{"formula": "ordered Y2Se2.5Te0.5", "sg": "#12", "case": "neutral interstitial F atom, 30 atoms per supercell", "xc": "SCAN+rVV10", "calculated maximum gap around the Fermi energy [eV]": 0.952, "calculated highest occupied to lowest unoccupied eigenvalue gap [eV]": 0.000}
{"formula": "BaZrO3", "sg": "I4/mcm", "case": "Pb substituting for Zr, 1 in 8", "expt.": "undoped BaZrO3 (Pm-3m): band gap 5.1 eV (powder, UV-vis diffuse reflectance)", "xc": "DD-PBE0", "calculated maximum gap around the Fermi energy [eV]": 4.606, "calculated highest occupied to lowest unoccupied eigenvalue gap [eV]": 4.606}
{"formula": "InSn3Se4", "sg": "#123", "xc": "HSE03", "DOS near EF (about ±0.2 eV) [states/eV per atom]": 0.167}
{"formula": "Ba4InO", "sg": "#88", "xc": "SevenNet-0 (machine-learned potential)", "V/N [Å3/atom]": 47.5}
{"formula": "ScCoZn", "sg": "#157", "xc": "r²SCAN", "cell parameter a [Å]": 6.611, "lattice parameter c [Å]": 3.582}
{"formula": "Pt3CuAl2 (110)", "sg": "#123", "case": "4.0 Å slab", "xc": "r²SCAN+SOC", "remark": "doubtful: it includes the strain energy of another functional's geometry", "surface formation energy [J m⁻²]": 1.71}
{"formula": "LaNi4Si2", "sg": "I4/mcm", "xc": "HSE", "DOS near EF (about ±0.4 eV) [states/eV per atom]": 0.418}
{"formula": "LaPd4Ga", "sg": "#65", "case": "Pb dopant on a Ga site, 1 in every 6 substituted", "xc": "r²SCAN-L", "remark": "doubtful: it includes the strain energy of another functional's geometry", "energy of substitution [eV]": 1.29}
{"formula": "PtPd2Ag6", "sg": "C2/m", "case": "(100) surface, 4.2 Å film", "xc": "EAM (force field)", "surface formation energy [J m⁻²]": 1.36}
{"formula": "WPO5", "sg": "C2/c", "case": "N substituting for O (site 1 of 3), 1 in 20", "xc": "HSE", "remark": "doubtful: it includes the strain energy of another functional's geometry", "energy of substitution [eV]": 2.19}
{"formula": "L12 Ni3Sn", "case": "Na dopant on a Sn site, 1 in every 8 substituted", "xc": "LDA", "DOS near EF (about ±0.4 eV) [states/eV per atom]": 1.032, "net μ_spin per cell [μB]": 0.003, "largest on-site spin moment [μB]": 0.000}
{"formula": "Zr2Ga", "sg": "#194", "expt.": "Zr2Ga (I4/mcm): volume 20.39 Å³/atom (diffraction)", "xc": "PET-OMat-S (machine-learned potential)", "V/N [Å3/atom]": 20.1}
{"formula": "wurtzite-stannite MgCu2SiSe4", "case": "Cl dopant on a Se site (site 1 of 3), 1 in every 16 substituted", "xc": "r²SCAN+rVV10", "net μ_spin per cell [μB]": 1, "largest on-site spin moment [μB]": 0.281}
{"formula": "BaIrPdO6", "sg": "#149", "xc": "HSE", "largest on-site spin moment [μB]": 1.328}
{"formula": "InAl3As3Sb", "sg": "#8", "xc": "HSE", "cell parameter a [Å]": 7.211, "cell length b [Å]": 4.167, "lattice parameter c [Å]": 13.73, "ρ [g/cm³]": 4.366, "avg. NN distance rNN [Å]": 2.512, "average distance between Sb and its 4 nearest neighbours [Å]": 2.621}
{"formula": "Ru3RhAl4 (100)", "sg": "#139", "case": "10.5 Å slab", "xc": "HISS", "work function Φ [eV]": 4.88}
{"formula": "CdZn2STe2", "sg": "P3m1", "xc": "SevenNet-0 (machine-learned potential)", "remark": "without LO-TO splitting", "highest Γ-point phonon frequency [1/cm]": 252}
{"formula": "Nb3As2P", "sg": "#44", "case": "neutral P on the As site (site 2 of 3), 36-atom cell, chemical potentials of the pure elements", "xc": "r²SCAN", "ΔEf [eV]": -0.52}
{"formula": "ordered Hf0.5Ti0.5Ni (100)", "sg": "#11", "case": "9.5 Å slab", "xc": "r²SCAN+rVV10", "work function Φ [eV]": 4.08}
{"formula": "Sr2Rh2Ga3", "sg": "#12", "case": "Ru dopant on a Rh site, 1 in every 8 substituted", "xc": "SevenNet-0 (machine-learned potential)", "remark": "doubtful: it relaxed to a cell whose proportions differ from the given one's by over 8%", "energy of substitution [eV]": 0.98}
{"formula": "AgZnVO4 (100)", "sg": "#82", "case": "12.6 Å slab", "xc": "HSE", "surface formation energy [J m⁻²]": 0.44}
{"formula": "CsCuCdSe2", "sg": "#12", "case": "neutral Cu vacancy, 30 atoms per supercell", "xc": "optPBE-vdW", "remark": "doubtful", "net μ_spin per cell [μB]": 0.463, "largest on-site spin moment [μB]": 0.079}
{"formula": "Sc2NiAl4Si2", "case": "(001) film, about 9 Å thick (on the ordered crystal's own axes), with Hf for the outermost Sc", "xc": "HSE", "DOS near EF (about ±0.2 eV) [states/eV per atom]": 0.373}
{"formula": "HfTi3Bi2P2 (11-20)", "sg": "#156", "case": "9.2 Å slab", "xc": "MACE-MPA-0 (machine-learned potential)", "surface formation energy [J m⁻²]": 1.35}